DFT results

Formula	Symmetry	Method	Atomic volume [Å^3/atom]	experimental value
GaAlPoTe4	I-4	r²SCAN+rVV10	32.3	-
Li3PO2F4	Ama2, No. 40	HSE06	12.3	-
NbAs (niobium monoarsenide)	I41md, No. 109	r²SCAN+rVV10	17.4	volume 17.39 Å³/atom (diffraction)
LiMnVO4	Cmcm, No. 63	r²SCAN+U	11.3	volume 11.45 Å³/atom (297 K, diffraction)
LiMgP	P4/nmm, No. 129	HSE06	18.2	-
AgInS2 (silver indium disulfide)	I-4m2, No. 119	PBE	69.9	AgInS2 (R-3m): volume 19.76 Å³/atom (diffraction)
Cs2NaCeF6	Fm-3m, No. 225	HSE06	20.2	-
Ba2YHO3	P4/nmm, No. 129	r2SCAN	18.9	-
Mn2Mo2O7F2	P2/m, No. 10	r²SCAN+U	13.9	-
Ba6Zn5Al2Si7	P3m1, No. 156	r2SCAN	26.4	-
RbAg3O2	Cccm	r2SCAN	23.3	-
RbZn3Sb3	Fmmm, No. 69	r2SCAN	30.6	-
K2VAsO5	Pma2, No. 28	r2SCAN	17.2	-
Ta2ReOs	Fm-3m	r2SCAN	16.0	-
Sc2VTe4	Cm, No. 8	r²SCAN+rVV10	27.4	-
BaZn	Pm-3m	r2SCAN	34.0	-
SrAg2MnV2O8	C2/c	r²SCAN+U	13.6	volume 13.45 Å³/atom (diffraction)
Y2MgS2F4	I4mm, No. 107	r2SCAN	17.4	-
CsMnF4	P4/mbm, No. 127	r²SCAN+U+rVV10	16.6	CsMnF4 (P4/nmm): volume 16.66 Å³/atom (diffraction)
FePtO3(OH)	P21, No. 4	r²SCAN+U	9.4	-
LiFeV2O7	C2, No. 5	r²SCAN+U	12.1	-
Mn2Cu4InSn	P4/mmm, No. 123	r2SCAN	14.8	-
YNiTe	P4/nmm, No. 129	PBE	20.7	-
AlSiO(OH)5	P1, No. 1	r²SCAN+rVV10	6.6	-
Na2CuAuBr6	Cm	r²SCAN+rVV10	29.4	-
Bi2InO4Cl	P4/mmm, No. 123	r²SCAN+rVV10	15.9	-
Ho2Au5	P21/m, No. 11	PBE	20.4	-
SrPd2As2	I4/mmm	r2SCAN	19.9	-
Li4Pt2PbSi	I-42d	r2SCAN	14.7	-
Mg2Al2Se5	P-3m1, No. 164	r²SCAN+rVV10	23.1	-
MnU2O2Te2	P-4m2, No. 115	r2SCAN	22.6	-
Li8Fe3N6	Cc, No. 9	r2SCAN	9.7	-